First-principles data

Mg3Pb4S7 (space group R-3m), neutral S vacancy (site 2 of 4), 42-atom cell by r2SCAN => computed largest Eg near the Fermi energy 0.450 eV, computed energy gap between occupied and unoccupied states 0.450 eV
barium magnesium tin germanide Ba2Mg4Sn3Ge (space group C222) by r2SCAN => a-axis lattice constant 6.841 Å, lattice constant b 6.878 Å, cell length c 12.04 Å
sodium manganese zirconium selenide Na2MnZrSe4 (space group P2/m), neutral Zr_i, 32-atom cell by r2SCAN (remark: not the ground state) => M_tot per cell 16.06 Bohr magnetons, highest spin moment of any atom 4.524 Bohr magnetons
Zr-Sn compound Zr5Sn4 (space group P6_3/mcm) by rSCAN => density of electronic states g(E) within roughly 0.4 eV on either side of the Fermi level 0.559 states/eV per atom
potassium sodium phosphide K2NaP (space group P6_3mc) by LDA (remark: doubtful: it includes the strain energy of another functional's geometry) => E_mix (ref. Na3P and K3P, both P63/mmc) 43.41 meV atom⁻¹
nickel molybdenum oxide NiMoO4 (space group Cmcm), (110) facet, 4.7 Å film by HSE06 => net magnetization 0.33 μB/atom
calcium bismuth arsenide Ca2BiAs (space group P4/mmm), neutral Bi_i, 32-atom cell, from the pure elements by r2SCAN+rVV10 (remark: doubtful) => formation enthalpy 2.39 eV
Mn-Pt-Ni compound Mn2PtNi6 (space group C2/m) by PBEsol => ΔHf -0.08 eV/atom
Hf-V-Zn compound Hf2VZn (space group P4/mmm), (110) facet, 20.8 Å film by PBEsol (remark: doubtful) => WF 4.28 eV
Co2ZrSi2 (space group I4/mmm), Pb substituting for Si, 1 in 10 by r2SCAN => a-axis lattice constant 3.761 Å, cell length c 9.788 Å, average of the 5 shortest interatomic distances from the doping site 2.489 Å, volumetric strain based on volume per atom 4.218 %
paramontroseite VO2, Nb_V, 1 in 8 by HSE06 => substitution energy -1.23 eV
Ca-Zn-Al-Sn compound Ca3ZnAl3Sn2 (space group P-62m), (10-10) facet, 18.8 Å film by r2SCAN+SOC (remark: doubtful: it includes the strain energy of another functional's geometry) => specific surface energy 0.81 J/m^2
beta-Mn-type Al2Mo3C, P_C, 1 in 4 by r2SCAN => density of electronic states g(E) within roughly 0.4 eV on either side of the Fermi level 0.636 states/eV per atom
yttrium gallium nitride YGaN2 (space group P3m1), Ti_Y, 1 in 9 by r2SCAN => a-axis lattice constant 3.542 Å, cell length c 5.350 Å, average of the 4 shortest interatomic distances from the doping site 1.934 Å, volumetric strain based on volume per atom -2.117 %
barium osmium indium oxide Ba2OsInO6 (space group Fm-3m), neutral Ba_In, 40-atom cell by PBEsol (remark: not the ground state) => M_tot per cell 10.93 Bohr magnetons, highest spin moment of any atom 1.458 Bohr magnetons
(100) In2TeS4 surface (space group I4/m), 10.9 Å film by HISS+SOC => computed energy gap 2.76 eV
copper chromium selenide Cu4CrSe4 (space group I-42m), Mo_Cr, 1 in 4 by PBEsol => a-axis lattice constant 5.495 Å, cell length c 11.21 Å, average of the 4 shortest interatomic distances from the doping site 2.426 Å, volumetric strain based on volume per atom 0.899 %
Zr2B (space group R3m), (11-20) surface, 7.9 Å film by PET-OMAD-S (machine-learned potential) (remark: doubtful: the cells may differ in a second way, such as a distortion that only some of them made, so their differences needn't come from the stated change) => specific surface energy 2.05 J/m^2
SrMoNiP2 (space group I-4m2), (100) surface, 5.8 Å film by r2SCAN => WF 3.95 eV
gold silver indium antimonide Au6AgIn2Sb (space group Cm), neutral V_Au (next to 1 Ag, 5 Au, 3 In and 1 Sb), 30-atom cell by HSE06 => density of electronic states g(E) within roughly 0.4 eV on either side of the Fermi level 0.274 states/eV per atom
yttrium manganese germanide YMnGe (space group P4/nmm) by r2SCAN (remark: doubtful) => cell volume per atom 20.5 A^3/atom; vs observed: YMnGe (Pnma): volume = 19.69 Å³/atom (diffraction)
RuCuAl2 (space group Fm-3m), Cd substituting for Al, 1 in 16 by r2SCAN => a-axis lattice constant 5.964 Å, average of the 8 shortest interatomic distances from the doping site 2.664 Å, volumetric strain based on volume per atom 1.472 %
Nb2MoCN2 (space group P3m1), neutral N-on-C antisite, 24-atom cell by optB88-vdW => density of electronic states g(E) within roughly 0.4 eV on either side of the Fermi level 0.180 states/eV per atom
ordered Mg0.5Cd0.5Te (space group Pmn2_1), neutral V_Cd, 32-atom cell, from the pure elements by PET-OMat-S (machine-learned potential) => formation enthalpy 2.56 eV
potassium lithium antimonide KLi2Sb (space group Pmmn), (100) facet, 14.2 Å film by r2SCAN => ionization energy 3.89 eV
Mn-Pt-Sn compound MnPt9Sn2 (space group P4/mmm), neutral V_Pt (site 1 of 4), 24-atom cell by r2SCAN => average displacement of first-nearest-neighbor atoms away from the defect site -0.032 Å, largest displacement of a host atom 0.049 Å
Fe-Pt-Cu compound Fe3Pt4Cu (space group P4/mmm), Cr_Fe (site 1 of 2), 16.7% Cr by PBEsol+DMFT => largest lasting magnetic moment of any d shell in the paramagnetic regime 2.778 Bohr magnetons, largest unscreened (instantaneous) d-shell local moment 3.260 Bohr magnetons
zirconium chromium boride ZrCrB (space group P4/nmm), neutral V_Zr, 24-atom cell by HSE03 => density of electronic states g(E) within roughly 0.4 eV on either side of the Fermi level 0.443 states/eV per atom, spin polarization around the Fermi energy 1.43 %, highest spin moment of any atom 0.212 Bohr magnetons
Y-Zn-In compound Y8Zn2In (space group C2/m) by BEEF-vdW => density of electronic states g(E) within roughly 0.4 eV on either side of the Fermi level 0.973 states/eV per atom
Sc6GeAs2Te3 (space group P-1), neutral Ge_Sc (next to 2 As, 1 Ge and 3 Te), 36-atom cell, from the pure elements by LDA (remark: doubtful: it includes the strain energy of another functional's geometry) => formation enthalpy 2.71 eV
strontium tin bismuth oxide Sr2SnBiO6 (space group Fm-3m) by OFR2 => density of electronic states g(E) within roughly 0.4 eV on either side of the Fermi level 0.103 states/eV per atom
Ti-Ta-Al compound TiTaAl4 (space group I-4m2), neutral N_i, 24-atom cell by TM => density of electronic states g(E) within roughly 0.4 eV on either side of the Fermi level 0.511 states/eV per atom